cubic magnesium telluride (Fm-3m) was studied in PBE+D4, where its cell volume per atom equals 26.2 Å³/atom. Experiment gives MgTe (P63mc) a volume of 32.42 Å³/atom (diffraction).

Within PET-OMat-S (machine-learned potential), α-trisilicon tetranitride is found to have a cell volume per atom of 10.7 Å³/atom. In the lab, it shows a volume of 10.49 Å³/atom (diffraction).